DFT results

| formula | space group | system | functional | remark | result | expt. |
|---|---|---|---|---|---|---|
| Cs3AgSn4 | Cmcm | nonmagnetic calculation | DFT (r2SCAN) | - | volume 44 Å^3/atom | - |
| Cs2Rb7I9 | Fmmm | - | DFT (PBE) | - | magnetic moment per atom 0.0 Bohr magnetons per atom | - |
| CaY2ThTe6 | Fdd2 | - | hybrid DFT (HSE06) | - | computed smallest valence-to-conduction band separation at the same k-point 1.48 eV | - |
| orthorhombic yttrium orthoaluminate | - | - | r2SCAN+rVV10 | - | computed E_gap 6.2 eV | - |
| K3CuO3 | P63/m | - | DFT (r2SCAN) | the magnetic order is undecided | magnetic moment per atom 0.3 Bohr magnetons per atom | - |
| dicalcium aluminate | Pmc2_1 | start: r²SCAN | GW (G0W0 from r2SCAN) | - | computed E_gap 6.1 eV | - |
| lanthanum oxytelluride | I4/mmm | - | DFT (r2SCAN) | - | theoretical density 6.47 g/cm³; energy above the convex hull of competing phases -219 meV/atom; cohesive energy (E_coh) 6.47 eV atom⁻¹ | - |
| CoIn | P6/mmm | - | DFT (r2SCAN) | - | largest atomic magnetic moment 1.72 μB; saturation magnetization 0.52 T; magnitude of the spin polarization at the Fermi level 54 %; min(E_non-FM) − EFM 8.1 meV per magnetic atom | - |
| LuScCm2O6 | P21/c | - | DFT (r2SCAN) | - | largest atomic magnetic moment 6.34 μB; saturation magnetization 0.00 T; min(E_non-FM) − EFM -10 meV per magnetic atom | - |
| TlBr2 | I4_1/a | - | DFT (PBE) | - | volume 39 Å^3/atom | TlBr2 (Pnna): volume = 36.14 Å³/atom (diffraction) |
| Th13Co8Au6Sn13 | R3 | - | DFT (r2SCAN) | - | volume 25 Å^3/atom | - |
| low cristobalite (silica) | - | - | r2SCAN0 | - | volume 14 Å^3/atom | volume = 14.27 Å³/atom (diffraction) |
| L21 Ni2MnIn | - | double counting: fixed, kelvin: 600 | PBEsol+DMFT at 600 K with a fixed double counting | - | proportion of states on the magnetic ions at the poorer edge of the DMFT band gap, defined as 0 if the gap is absent or set by a broad band 0.0 % | - |
| Mn2SiO4 | Pc | - | DFT (r2SCAN) | - | energy above the convex hull of competing phases 36 meV/atom | - |
| TiNi3 | I4/mmm | - | DFT (r2SCAN) | - | volume 11 Å^3/atom | TiNi3 (P63/mmc): volume = 11.67 Å³/atom (diffraction) |
| PrFe2B6 | Immm | - | DFT (PBE) | - | E_f -0.5 eV atom⁻¹ | - |
| Cs2AgCuBr6 | Fm-3m | - | r2SCAN+rVV10 | - | E_f -1.1 eV atom⁻¹ | - |
| K2BeSnTe4 | I-42m | - | DFT (r2SCAN) | - | volume 33 Å^3/atom | - |
| NiU3O10 | P-1 | - | r2SCAN+U | - | volume 14 Å^3/atom | - |
| manganese(II) metaphosphate | I-42m | - | DFT (PBE) | - | volume 21 Å^3/atom | MnP2O6 (C2/c): volume = 12.59 Å³/atom (diffraction) |
| NiBeGa2 | P4mm | - | DFT (r2SCAN) | - | E_f 0.0 eV atom⁻¹ | - |
| Li2YScO4 | P4_122 | - | hybrid DFT (HSE06) | - | computed E_gap 6.0 eV | - |
| ordered LiGe0.5Si0.5 | I-4 | - | DFT (r2SCAN) | - | magnetic moment per atom 0.0 Bohr magnetons per atom | - |
| CaFeCrO4 | Pnma | - | r2SCAN+U | - | magnetic moment per atom 0.3 Bohr magnetons per atom | - |
| Eu2BeSi3 | P6/mmm | - | DFT (r2SCAN) | - | volume 20 Å^3/atom | - |
| Li3Mn2FeO6 | C2/m | - | r2SCAN+U+rVV10 | - | theoretical density 4.34 g/cm³; energy above the convex hull of competing phases 41 meV/atom | - |
| Ca5Sn3H | I4/mcm | - | r2SCAN+rVV10 | - | volume 27 Å^3/atom | - |
| beta-silver aluminate | - | - | r2SCANh | - | volume 13 Å^3/atom | volume = 12.73 Å³/atom (diffraction) |
| CrPu2VO6 | P21/c | - | PBE+U | - | theoretical density 9.64 g/cm³; total density of states (TDOS) at EF 1.05 per eV per atom | - |
| Mn7Pd6Ge5 | P-62m | - | DFT (r2SCAN) | - | volume 15 Å^3/atom | - |
| magnesium boron nitride | P6_3/mmc | - | DFT (r2SCAN) | - | ε_elec from r2SCAN 3.84 | - |
| RbNi2S3 | R-3m | - | r2SCAN+rVV10 | - | E_f -0.8 eV atom⁻¹ | - |